Calculated properties

When Ge2N2O (Cmc21) (+2% biaxial strain in the (001) plane) is calculated with PET-OMAD-S (machine-learned potential), the volume is 14.3 Å³/atom. As measured, unstrained Ge2N2O (Cmc21) has a volume of 13.68 Å³/atom (diffraction).
We ran PET-OMat-S (machine-learned potential) on trigonal InGaAlSb3 (P3m1, #156) (under uniaxial strain of +0.75% in the [1-100] direction) and found that its volume is 32.3 Å³/atom.
When orthorhombic ordered Hf0.25Zr0.25Ti0.5Se2 (Pmm2, #25) is calculated with PBEsol, the energy of formation is -1.08 eV/atom.
When zinc blende cadmium sulfide (under uniaxial strain of -0.75% in the [111] direction) is calculated with revPBE+D3, the computed band gap is 1.42 eV. Experiment gives unstrained CdS (zincblende, F-43m) a band gap of 2.4 eV (300 K, direct).
When trigonal BiSbTe2 (P3m1, #156) is calculated with PBE+D3 (remark: doubtful: the gap is so narrow that the bands may be crossed or inverted), the computed band gap is 0.05 eV.
When PtBi2 (I4/mmm) (+2% biaxial strain in the (001) plane) is calculated with PBE+D3(BJ), the lattice constant a is 3.462 Å, the lattice constant c is 12.32 Å, the density is 13.79 g/cm³, the mean distance to the nearest neighbour is 2.981 Å, the shortest distance from Bi to its first shell of neighbours is 2.981 Å and the longest distance from Bi to its first shell of neighbours is 2.981 Å. In experiments on unstrained PtBi2 (pyrite, Pa-3), the density is 13.526 g/cm³ (298 K).
We ran rev-vdW-DF2 on trigonal NbSnS2Se2 (P3m1, #156) (-1.6% equibiaxial strain in (0001)) and found that its density of states within about 0.2 eV of the Fermi level is 0.390 states/eV per atom, its energy relative to the unstrained cell is 5.839 meV/atom and its mean in-plane stress, positive in tension is -2.576 GPa.
When monoclinic ordered Li0.25Na1.75O (C2/m, #12) is calculated with PBEsol, the volume is 15.2 Å³/atom.
We ran PET-OMAD-S (machine-learned potential) on RbSnI3 (Pm-3m) and found that its shear modulus (Hill average) is 6.42 GPa, its Young's modulus (Hill average) is 16.79 GPa, its elastic constant C11 is 41.50 GPa, its elastic constant C12 is 1.12 GPa, its elastic constant C44 is 2.21 GPa and its Poisson's ratio (Hill average) is 0.308.
When orthorhombic ordered Hf0.5Ti0.5WSi2 (Pmm2, #25) (under 10 GPa pressure) is calculated with PBEsol, the density is 10.22 g/cm³, the mean distance to the nearest neighbour is 2.572 Å and the mean distance from the W site to its 12 nearest neighbours is 2.734 Å.
When orthorhombic Ti2NbCo8Cu (Pmm2, #25) is calculated with MACE-MPA-0 (machine-learned potential), the shear modulus (Hill average) is 72.70 GPa, the Young's modulus (Hill average) is 194.5 GPa, the Poisson's ratio (Hill average) is 0.338, the longitudinal speed of sound in a polycrystal is 6.059 km/s, the transverse speed of sound in a polycrystal is 2.997 km/s and the elastic Debye temperature is 433.1 K.
We ran LDA on hexagonal CdSiTe2 (P-6m2, #187) (remark: without LO-TO splitting) and found that its top optical phonon is 279 cm-1.
We ran PBE on rhombohedral Y3LuO6 (R3, #146) (+1.2% equibiaxial strain in (0001)) and found that its energy relative to the unstrained cell is 3.678 meV/atom and its mean in-plane stress, positive in tension is 3.510 GPa.
When orthorhombic KBiZr2O6 (Pmm2, #25) (under 10 GPa pressure) is calculated with PBE, the lattice constant a is 4.045 Å, the lattice constant b is 8.242 Å, the lattice constant c is 4.143 Å, the density is 6.330 g/cm³, the mean distance to the nearest neighbour is 2.128 Å and the shortest distance from O to its first shell of neighbours is 1.976 Å.
When trigonal Ti2Si3C5 (P3m1, #156) (under uniaxial strain of +0.5% in the [0001] direction) is calculated with PBEsol, the energy relative to the unstrained cell is 0.272 meV/atom and the uniaxial stress, positive in tension is 1.529 GPa.
When D03-ordered triiron aluminide (under 12 GPa pressure) is calculated with PBEsol, the volume is 10.7 Å³/atom.
We ran PET-OMat-S (machine-learned potential) on Ge3Hf3N8 (P-6) and found that its lowest optical phonon at the zone centre (negative if imaginary) is -131.9 cm⁻¹.
When zinc-blende HfC (F-43m) is calculated with HSEsol, the computed smallest direct gap is 0.880 eV.
We ran r2SCAN on AlSb (P4/mmm) (remark: doubtful) and found that its lattice constant c is 11.60 Å.
We ran PBE on cubic Laves phase lanthanum dialuminide (Fd-3m, #227) and found that its volume is 22.5 Å³/atom.
When hexagonal W6AlSiC4 (P-6m2, #187) (under uniaxial strain of -2% in the [1-100] direction) is calculated with PBEsol, the mean transverse strain is 0.658 %.
When fcc copper (under 12 GPa pressure) is calculated with optB88-vdW, the density of states within about 0.2 eV of the Fermi level is 0.275 states/eV per atom, the mean Fermi velocity is 11.68 10⁵ m/s, the Drude plasma energy (mean over directions) is 9.505 eV and the resistivity times mean free path, ρλ (mean over directions) is 6.405 10⁻¹⁶ Ω m². In experiments on Cu (Fm-3m) at ambient pressure, the plasma energy is 8.8 eV (by fitting optical data).
When hexagonal LuCdGe (P6_3mc, #186) is calculated with PW91, the energy of formation is -0.35 eV/atom.
When monoclinic Fe2BiSb2O7 (P2_1, #4) is calculated with r2SCAN, the net moment is 0.07 μB/atom.
We ran GFN1-xTB (tight binding) on orthorhombic ordered InP0.25As0.75 (Cmm2, #35) (+3.6% (100) biaxial strain, out-of-plane dimension fixed) (remark: without LO-TO splitting) and found that its top optical phonon is 293 cm-1.
We ran PBEsol on tetragonal Ba3ZrTi2O9 (P4mm, #99) (+0.75% equibiaxial strain in (001)) and found that its computed band gap is 1.76 eV.
We ran MEAM (force field) on orthorhombic FeCoNi2 (Pmm2, #25) and found that its bulk modulus is 198 GPa.
When alpha-quartz germanium dioxide (P3_221, #154) (under uniaxial strain of -1.5% in the [1-100] direction) is calculated with WC, the energy relative to the unstrained cell is 0.376 meV/atom and the uniaxial stress, positive in tension is -0.642 GPa.
We ran r2SCAN on cubic Ni3Pd (Fm-3m, #225) (under 2.5 GPa pressure) and found that its net moment is 0.60 μB/atom. Measurements on Ni0.75Pd0.25 (alloy, Fm-3m) at ambient pressure find a saturation moment per atom of 0.59 μB.
We ran PBE on a sheet of WSeTe (+0.5% uniaxial strain along a shortest lattice vector) and found that its electron affinity is 3.38 eV.
We ran PBEsol on tetragonal Ge2SiN4 (I-42d, #122) (+1% equibiaxial strain in (001)) and found that its volume is 10.8 Å³/atom.
When Pd5IrGeSi2 (Amm2) is calculated with PBE, the energy of formation is -0.55 eV/atom.